Calculations on Rb3SbSe3 (P213) with r2SCAN yield a shear modulus of 7 GPa and a Young's modulus (Y) of 17 GPa.
Calculations on CS3Th4 (Cmmm) with derived from the RPA on the volume (on r²SCAN's orbitals) yield a Th mass concentration at the RPA equilibrium volume of 8.70 g cm⁻³.
Calculations on CoMnSi2 (P21) with PBEsol yield a mass density of 6.51 g cm⁻³, an energy above the lowest-energy combination of other phases of 31 meV/atom and a total DOS at the Fermi energy of 0.59 per eV per atom.
With r²SCAN+rVV10, we obtain for TaTe4 (P4/mcc) an average volume per atom of 29.4 A^3/atom. Experimentally, TaTe4 (P4cc) has a volume of 28.89 Å³/atom (diffraction).